Calculated properties

1. Cd3Hg2Se5 (R3m, rhombohedral): DFT (PBEsol) volume 28.6 Å^3/atom
2. AuSc2 (I4/mmm, tetragonal): AM05 volume 20.9 Å^3/atom
3. 6H-SZn (P63mc, hexagonal), uniaxial strain ε = +3% along [11-20]: SevenNet-l3i5 (machine-learned potential) volume 20.5 Å^3/atom [measured: unstrained SZn (10-layer polytype, P63mc): volume = 19.76 Å³/atom (diffraction)]
4. Ca2Lu3O8Sc (Cm, monoclinic): r²SCANh volume 12.9 Å^3/atom
5. U2Zr (P6/mmm): hybrid DFT (HSE06) volume 20.4 Å^3/atom
6. Cu2HgSiTe3S (Pc): DFT (PBEsol) volume 25.1 Å^3/atom
7. Se2Ta (P21/c, monoclinic): DFT (PBEsol) volume 21.9 Å^3/atom [measured: Se2Ta (P63/mmc): volume = 21.75 Å³/atom (diffraction)]
8. AlInMgO6Si (R3, rhombohedral): DFT (r2SCAN) volume 9.6 Å^3/atom
9. IrSn2 (Fm-3m, cubic): BLYP volume 23.8 Å^3/atom [measured: volume = 21.22 Å³/atom (diffraction)]
10. C14H24Ge2 (C2/m): r²SCAN+D3(BJ) volume 9.7 Å^3/atom
11. PdSn3Sr (I4mm, tetragonal): DFT (LDA) volume 24.9 Å^3/atom [measured: volume = 25.77 Å³/atom (diffraction)]
12. CsCl-type CoSi (Pm-3m, cubic), uniaxial strain ε = +1.6% along [001]: DFT (r2SCAN) volume 10.6 Å^3/atom
13. Y4Fe2TiO10 (I4/mmm): PBE+U volume 12.2 Å^3/atom
14. AlTa2W (P4/mmm, tetragonal): DFT (LDA) volume 16.2 Å^3/atom
15. TaNi (Pmma): hybrid DFT (HSE06) volume 14.0 Å^3/atom
16. BaHfS4Sr (I4mm, tetragonal): DFT (PBEsol) volume 25.9 Å^3/atom